ZnBaOTe [P6_3mc] was studied in HSE06, where its theoretical electronic band gap equals 3.0 eV.

In experiments on RuZrP (P-62m), a = 6.459, c = 3.778 Å (powder X-ray diffraction). h-RuZrP was studied in r2SCAN, where its cell length a equals 6.441 Å, its cell parameter along the c axis equals 3.813 Å, its crystal density equals 8.118 g cm⁻³ and its mean NN distance equals 2.545 Å.

When unstrained Al2O3 (corundum, R-3c) is measured, the refractive index is 1.76 (average value). theta-Al2O3 [C2/m] (+2.4% uniaxial strain parallel to [100]) was studied in HSE06+BSE, where its real part of the complex refractive index at 589 nm with excitonic effects equals 1.792.

Within LDA, Sn2AuPd [P-3m1] is found to have a mean atomic volume of 20 Å3/atom.

Within PBEsol, Ga4CuAu [P4/mmm] is found to have a formation energy per atom of -0.2 eV per atom.

Within PBEsol, TlRbTe [R3m] is found to have a static dielectric constant ε_0 of 10.

Within optB86b-vdW, Tl2LaAcSeS3 [Pm] (remark: doubtful: it includes the strain energy of another functional's geometry) is found to have a formation energy per atom of -1.6 eV per atom.

Within AM05, PdRhAs [F-43m] (remark: without LO-TO splitting) is found to have an ω_max(Γ) of 228 1/cm.

In7Au4Sb [P-43m] was studied in AM05 (remark: doubtful), where its near-Fermi-level density of states (DOS, window half-width ≈ 0.4 eV) equals 0.300 states/eV per atom.

Within HSE12s, Al3La [Pmmn] is found to have a near-Fermi-level density of states (DOS, window half-width ≈ 0.2 eV) of 0.317 states/eV per atom.

Within DSH, CuLi4NBrCl [Imm2] (+1% (010) biaxial strain) is found to have a theoretical electronic band gap of 3.9 eV.

Within HSE06, SnTe2 [P-3m1] is found to have a theoretical electronic band gap of 0.0 eV.

L10 FePt [P4/mmm] (+1% uniaxial strain along [100]) was studied in HSE06 (remark: without LO-TO splitting), where its ω_max(Γ) equals 239 1/cm.

Within MACE-MPA-0 (machine-learned potential), NiPdAg3 [P2/m] is found to have a mean atomic volume of 16 Å3/atom.

BeCd4STe4 [Imm2] was studied in PBEsol, where its ω_max(Γ) of the simulation cell equals 451.5 1/cm.

When GaCuO2 (Pna21) is measured, the optical gap is 1.47 eV (at an unstated temperature, by diffuse reflectance, on a powder). Within HSE06, delafossite GaCuO2 [R-3m] (uniaxial ε_[0001] = +1.6%, ε_⊥ = 0) is found to have a theoretical minimum direct band gap of 3.642 eV.

Within MACE-MPA-0 (machine-learned potential), Cu3Mg2S4Te [R3m] is found to have a formation energy per atom of -0.5 eV per atom.

Within PET-OMat-S (machine-learned potential), PtF3 [R-3c] is found to have a mean atomic volume of 14 Å3/atom.

Within OFR2, SnTiS3Se [Pm] (pressurized to 8 GPa) is found to have a near-Fermi-level density of states (DOS, window half-width ≈ 0.2 eV) of 0.217 states/eV per atom.

Within PBEsol, BiLi4K2Sb [Pmm2] (-1.5% uniaxial strain parallel to [001]) (remark: without LO-TO splitting) is found to have an ω_max(Γ) of 385 1/cm.

Within r2SCAN, KNaMg2Si4O10F2 [C2/m] (remark: without LO-TO splitting) is found to have an ω_max(Γ) of 1149 1/cm.

CdRbCl3 [P6_3/mmc] was studied in r2SCAN+SOC, where its effective mass of electrons equals 0.43 m_e.

Within HSE06, In3AlP4 [Pm-3m] is found to have a mean atomic volume of 20 Å3/atom.

Within r2SCAN, Y2SiS [R-3m] (remark: without LO-TO splitting) is found to have an ω_max(Γ) of 332 1/cm.

B5N3PAs [Imm2] was studied in GFN1-xTB (tight binding), where its effective mass of electrons equals 0.87 m_e.

AlCoMn2 [P4mm] was studied in MACE-MPA-0 (machine-learned potential), where its lowest zone-centre optic mode frequency (negative when imaginary) equals 158.4 1/cm.

Within PBEsol, AuKO [I4/mmm] is found to have a second-order elastic constant C13 of 14.11 GPa, a second-order elastic constant C33 of 59.04 GPa, a second-order elastic constant C44 of 9.15 GPa, a ν (Hill average) of 0.302, a longitudinal sound speed in the polycrystalline material of 2.860 km/s and a polycrystalline transverse sound velocity of 1.524 km/s.

Within PET-OMat-S (machine-learned potential), Cu4SrSb2 [R-3m] is found to have a mean atomic volume of 20 Å3/atom.

Al2ZnNiSr [I4mm] was studied in r2SCAN, where its mean atomic volume equals 19 Å3/atom.

CuNiZrSi2 [I-4m2] (+1.2% uniaxial strain parallel to [100]) was studied in PBEsol, where its near-Fermi-level density of states (DOS, window half-width ≈ 0.2 eV) equals 0.278 states/eV per atom, its strain energy equals 1.150 meV per atom and its uniaxial tensile stress (negative in compression) equals 2.337 GPa.

Within r2SCAN+D3(BJ), Cd4SSeTe2 [P3m1] is found to have a mean atomic volume of 30 Å3/atom.

Within HSE12s+SOC, RuCu3Al4 [Cmmm] is found to have a mean atomic volume of 13 Å3/atom.